Simulation summary

crystal & space group & case & theory & V/N [Å³ per atom] & lab value \\
\hline
CuNi₃Au₃In₃ & P3m1 & - & r²SCAN & 16.8 & - \\
ZrSn₂S₄Se₂ & Cm & +1.6% uniaxial strain along [010] & PET-OMat-S+D3(BJ) (machine-learned potential) & 23.6 & - \\
Ti4NbCo5 & P4/mmm & at 12 GPa & MACE-MPA-0 (machine-learned potential) & 12.6 & - \\
Ta2Ir & I4/mmm & -2% uniaxial strain along [001] & r²SCAN & 16.8 & - \\
InGaMgO₄ & R3m & -0.8% biaxial strain in the (0001) plane & revTPSS & 11.8 & - \\
Co₂CrGaO₆ & R3 & -0.8% biaxial strain in the (0001) plane & MACE-MPA-0 (machine-learned potential) & 9.6 & - \\
perovskite SrVO₃ & - & - & r2SCAN+rVV10 & 11.2 & volume = 11.33 Å³/atom (diffraction) \\
BaAl₂SnO₆ & P4/mmm & - & r²SCAN & 10.7 & - \\
Ga₂AlPAs₂ & Imm2 & - & DFT-LDA & 21.6 & - \\
C₁₄H₁₈Br₂N₂Pd & P1̄ & at 4 GPa & r2SCAN+D3(BJ) & 8.4 & C14H18Br2N2Pd (P-1) at ambient pressure: volume = 10.39 Å³/atom (100 K, diffraction) \\
NbW2Mo3Co7 & R3m & -2.4% biaxial strain in the (0001) plane & PET-OMat-S (machine-learned potential) & 12.5 & - \\
C₄H₂₀B₄Cl₂N₂O₆ & P1̄ & at 0.5 GPa & r2SCAN+D4 & 9.0 & - \\
YFe₂Ge₂ & I4/mmm & - & r²SCAN & 16.7 & - \\
NbVIr₁₀ & C2/m & - & SCAN+rVV10 & 13.7 & - \\
C10H6B2F4N4 & C2/m & at 4 GPa & r2SCAN+D3(BJ) & 8.8 & C10H6B2F4N4 (C2/m) at ambient pressure: volume = 10.73 Å³/atom (150 K, diffraction) \\
MgHg₃S₄ & R3m & - & GAM & 26.7 & - \\
RbK4LiAs2 & R-3m & - & GGA-PBEsol & 32.4 & - \\
Be₂Zn₂STe₃ & R3m & - & GAM & 24.8 & - \\
iridium pernitride & P2₁/c & +0.5% uniaxial strain along [010] & HSE & 9.1 & - \\
GaAl₃B₂N₆ & P3m1 & - & PET-OMat-S (machine-learned potential) & 9.3 & - \\
ZnTl₃AsSe₄ & P1 & +0.5% biaxial strain in the (001) plane & r²SCAN & 29.4 & - \\
Hg5Se4Te & R3m & - & PET-MAD-S 1.6 (machine-learned potential) & 30.9 & - \\
SbNO & I2₁2₁2₁ & - & DFT-LDA & 19.3 & - \\
Mn₅Ni & Amm2 & - & SevenNet-0 (machine-learned potential) & 11.0 & - \\
AgS2TaO7 & Cmcm & - & rev-vdW-DF2 & 13.8 & - \\
ZrV₂N & Cmmm & at 5 GPa & SevenNet-l3i5 (machine-learned potential) & 13.4 & - \\
Al₅PAs₃Sb & Imm2 & Imm2 order with 40% unlike pairs & GFN1-xTB (tight binding) & 22.2 & - \\
SnGeSeTe & R3m & +2% biaxial strain in the (10-10) plane & GGA-PBEsol & 27.0 & - \\
HfAuCuIn & F4̄3m & - & r²SCAN & 17.7 & - \\
monoclinic Ba₂BiTaO₆ & - & - & MACE-MPA-0 (machine-learned potential) & 16.3 & - \\
Sc₂SiSe & Cmcm & - & SOGGA11 & 19.8 & - \\
carbon ditelluride & Pbcn & - & r2SCAN+D3(BJ) & 34.9 & - \\